LiBaAs (P63/mmc, hexagonal); DFT-r2SCAN; cell volume per atom 27.4 A^3/atom
CsBaTaTe4 (P21/m, monoclinic); DFT-PBE; cell volume per atom 44.9 A^3/atom
HfNiBi (F-43m, cubic); DFT-r2SCAN; cell volume per atom 20.0 A^3/atom
MnFe3B (Pmmn, orthorhombic); DFT-r2SCAN; cell volume per atom 10.4 A^3/atom
NaBaPdH3 (P63/mmc); DFT-r2SCAN; cell volume per atom 16.1 A^3/atom
Mn2ReO7 (R-3m); DFT-r2SCAN; cell volume per atom 11.8 A^3/atom
BaCuZn3P3 (Cmc21, orthorhombic); DFT-PBE; cell volume per atom 19.1 A^3/atom
vacancy-ordered double perovskite Rb2HfBr6 (Fm-3m, cubic); r2SCAN+rVV10; cell volume per atom 32.8 A^3/atom
FeMoO4 (P-421m, tetragonal); r2SCAN+U; cell volume per atom 10.9 A^3/atom
K3Sb2(NO3)2F7 (C2/m); DFT-r2SCAN; cell volume per atom 15.0 A^3/atom; vs experiment: volume 15.31 Å³/atom (diffraction)
vacancy-ordered double perovskite Cs2PtBr6 (Fm-3m); r2SCAN+rVV10; cell volume per atom 33.0 A^3/atom
Sr4NiCo2O9 (Imm2); DFT-r2SCAN; cell volume per atom 12.5 A^3/atom
Na2WTcO6 (P21/c, monoclinic); r2SCAN+rVV10; cell volume per atom 11.1 A^3/atom
GdRuBeB3 (Cmmm, orthorhombic); DFT-r2SCAN; cell volume per atom 10.9 A^3/atom
CePtAl (Pnma, orthorhombic); DFT-r2SCAN; cell volume per atom 20.9 A^3/atom; vs experiment: volume 20.89 Å³/atom (diffraction)
SnBrF (Cmce); r2SCAN+rVV10; cell volume per atom 23.1 A^3/atom